- Be3HgTe4 (P-43m): r2SCAN (remark: doubtful: it includes the strain energy of another functional's geometry) energy of mixing from HgTe and BeTe in the F-43m structure 61.62 meV/atom
- AlB2-type NbB2 (P6/mmm): PBE volume 9.2 Å³ per atom
- Ta2NbCN2 (P-6m2): WC volume 10.9 Å³ per atom
- MgZnO2 (P3m1), +4.5% [0001] uniaxial strain: PBEsol+D3 computed smallest direct gap 1.761 eV; vs measured: MgZnO2 (alloy, P63mc): band gap = 4.5 eV (film)